{"compound": "C₇H₉NO₂S", "space_group": "P1, #1", "system": "under an applied pressure of 1 GPa", "method": "HSE06+D3", "lattice constant a [Å]": 4.941, "lattice constant b [Å]": 8.075, "lattice constant c [Å]": 9.574, "density [g/cm³]": 1.574, "mean distance to the nearest neighbour [Å]": 1.156, "shortest distance from O to its first shell of neighbours [Å]": 1.426, "observed": "C7H9NO2S (P1): a = 5.156, b = 8.325, c = 9.858 Å (single crystal, 295 K, single-crystal X-ray diffraction, on the paper's own axes)"}
{"compound": "C₄H₅N₃O₂", "space_group": "P1, #1", "system": "uniaxial strain ∥ [010]: -1%", "method": "DD-r2SCANH", "theoretical smallest direct gap [eV]": 5.010}
{"compound": "ordered Hf₁.₅Ti₀.₅BiAs", "space_group": "P3m1, #156", "method": "HSE06 hybrid DFT", "theoretical band gap [eV]": 0.00}
{"compound": "Cd₅ZrSc₄", "space_group": "P4/mmm, #123", "method": "HSE12s", "theoretical band gap [eV]": 0.00}